Q: What does HISS give for MnBSn (P21/m)?
A: The cell volume per atom is 12.7 A^3/atom.

Task: estimate the PET-OMat-S (machine-learned potential) result for YRu2P2 (P4/nmm) (remark: without LO-TO splitting).
Answer: top zone-centre optical mode 402 cm^-1

Task: estimate the r2SCAN result for Mg5CoS6 (C2/m) (remark: doubtful: the run may have ended in a false, metastable or unconverged electronic or spin state).
Answer: formation energy per atom -1.41 eV per atom

Q: What does DD-RSH-CAM give for potassium metatantalate (KTaO3) (Pm-3m) (+2.25% [110]/[001] shear strain)?
A: The calculated minimum direct band gap is 4.874 eV.
In experiments on unstrained KTaO3 (Pm-3m), the smallest direct gap is 4.35 eV (single crystal, spectroscopic ellipsometry).

Task: estimate the PBEsol+SOC result for C6H23N3NiO7S (P-1).
Answer: net magnetic moment μ 0.05 Bohr magnetons per atom

Q: What does optPBE-vdW give for LiLaPd (P-62m) (same cell size and shape as MgLaPd)?
A: The density of electronic states g(E) within roughly 0.2 eV on either side of the Fermi level is 0.650 states/eV per atom.

Q: What does B1WC give for CdPbO3 (R-3) (on the lattice of CdSnO3)?
A: The calculated minimum direct band gap is 1.357 eV.

Task: estimate the PBEsol+DMFT result for MnHg3Se4 (P-43m) (+1% biaxial strain in the (111) plane).
Answer: largest long-lived d-shell local moment in the paramagnetic state 4.500 μB and highest instantaneous on-site magnetic moment of the d electrons 4.545 μB

Task: estimate the rVV10 result for C7H9N (Fdd2) (at 0.5 GPa).
Answer: calculated E_gap 3.73 eV

Task: estimate the PET-OMat-S (machine-learned potential) result for Zr4Fe7Ge6 (Im-3m) ((001) biaxial strain, ε∥ = +4.5%, ε⊥ = 0).
Answer: E_strain 54.27 meV/atom and half-trace of the in-plane stress tensor (compression negative) 13.20 GPa

Q: What does r2SCAN give for TaCoNi2 (Amm2) (-1.5% biaxial strain in the (001) plane)?
A: The calculated E_gap is 0.00 eV.

Task: estimate the r2SCAN result for Ti4Mn3Ru (Pmmm) (same cell size and shape as V4Mn3Ru).
Answer: average nearest-neighbor distance 2.473 Å and average Ti-site bond length (first coordination sphere) 2.641 Å